Calculated properties

| compound | symmetry | system | method | result | experiment |
|---|---|---|---|---|---|
| altaite (PbTe) | - | - | r2SCAN+rVV10 | energy of formation -0.49 eV/atom | formation enthalpy -70.6 kJ/mol (at 298 K) |
| LiInGeO<sub>4</sub> | No. 62 | - | HSE06 | calculated band gap 4.29 eV | - |
| Hf3ON | Fddd | (013) surface | PBEsol | surface energy 1.64 J/m2 | - |
| PbSiF<sub>6</sub> | No. 166 | - | HSE06 | calculated band gap 7.70 eV | - |
| CuTiO<sub>3</sub> | No. 12 | - | r2SCAN+U | density 4.53 g/cm³; energy above competing phases 71 meV/atom | - |
| Pd<sub>5</sub>GaAs | No. 123 | (100) face | r2SCAN | surface energy 1.33 J/m2 | - |
| RuOs | No. 51 | - | r2SCAN | volume 13.7 Å³/atom | - |
| SrRhGa<sub>4</sub>Si<sub>2</sub> | No. 123 | - | r2SCAN, with independent particles | film's extinction coefficient k at 365 nm 3.10; film's refractive index n at 365 nm 2.60 | - |
| Li<sub>2</sub>PdO<sub>2</sub> | No. 71 | - | PBEsol | calculated band gap 1.22 eV | - |
| Ba<sub>2</sub>N | No. 140 | - | r2SCAN+rVV10 | energy of formation -0.55 eV/atom | - |
| TiVO<sub>4</sub> | No. 12 | double counting: following, bands: r2scan, kelvin: 600, wavelength: 633 | r2SCAN+DMFT at 600 K with no U on the anions, paramagnetic, at long wavelengths | long-wave refractive index by DMFT 2.64 | - |
| BaPr<sub>2</sub>Cu<sub>2</sub> | No. 65 | - | r2SCAN+rVV10 | density 5.94 g/cm³; energy above competing phases 94 meV/atom; states at Fermi level 1.00 per eV per atom | - |
| SrAgAl<sub>3</sub> | No. 107 | spin-orbit: if heavy | phonons alone in r2SCAN, at 300 K | phonon-limited resistivity at 300 K in r2SCAN, with any correction for spin-orbit coupling 12.48 μΩ cm; mean free path of electrons at 300 K in r2SCAN, with any correction for spin-orbit coupling 11.8 nm | - |
| MgCd<sub>2</sub>Sb<sub>2</sub> | No. 137 | - | r2SCAN+rVV10 | energy of formation -0.19 eV/atom | - |
| rock-salt YN | No. 225 | temperature: 300, carriers: holes, doping: 19 | r2SCAN's bands with HSE06's correction to the gap (with spin-orbit coupling) | calculated band gap with spin-orbit coupling 1.06 eV | band gap 1.5 eV |
| CsKAs | No. 127 | (221) face | r2SCAN+rVV10 | work function 2.12 eV | - |